Computed values

With DFT-r2SCAN, we obtain for CdZn3S4 [I-42m] a calculated energy band gap of 2.31 eV. Experiment gives Cd0.25Zn0.75S (alloy, P63mc) a band gap of 3.2 eV (film, optical absorption).
With r2SCAN+rVV10, we obtain for ordered In0.75Al0.25Sb [No. 25] a calculated energy band gap of 0.48 eV.